Calculated properties

1. HfCoSi in F-43m, (110) surface, 6.1 Å film: r²SCAN+rVV10 (remark: doubtful: it includes the strain energy of another functional's geometry) specific surface energy 2.24 J m-2
2. RhCo in P-6m2, (11-20) surface, 3.9 Å film: PBEsol workfunction 4.56 eV
3. 4H-Ag: r2SCAN lattice parameter a 2.907 Å, lattice parameter c 9.482 Å; vs experiment: a = 2.886, c = 10 Å (diffraction)
4. tetragonal RbH in I4/mmm, neutral vacancy on the Rb sublattice (VRb), 32-atom supercell at -2% (001) epitaxial strain: PBEsol (remark: doubtful) total spin moment m_s of the cell 0.925 Bohr magnetons